Simulation summary

At the GGA-PBEsol level, Sc$_2$GaN$_3$ [#164] shows an average volume per atom of 10.6 Å³ per atom.
At the GGA-PBEsol level, VFeBi [F-43m] (on the lattice of VFeSb) shows a mean nearest-neighbour (NN) spacing of 2.478 angstrom and a mean Bi-site bond distance (CN = 4) of 2.478 angstrom.
At the GGA-PBEsol level, hcp zinc metal shows a near-Fermi-level density of states (DOS, window half-width ≈ 0.4 eV) of 0.222 states/eV per atom and a highest zone-center phonon frequency of the computed cell of 217.9 cm-1.
At the GGA-PBEsol level, L12 YPt3 [Pm-3m] shows a calculated density of 16.69 g/cc, a mean nearest-neighbour (NN) spacing of 2.873 angstrom, an a of 4.063 angstrom and a mean Pt-site bond distance (CN = 12) of 2.873 angstrom. As measured, it has a = 4.076 Å.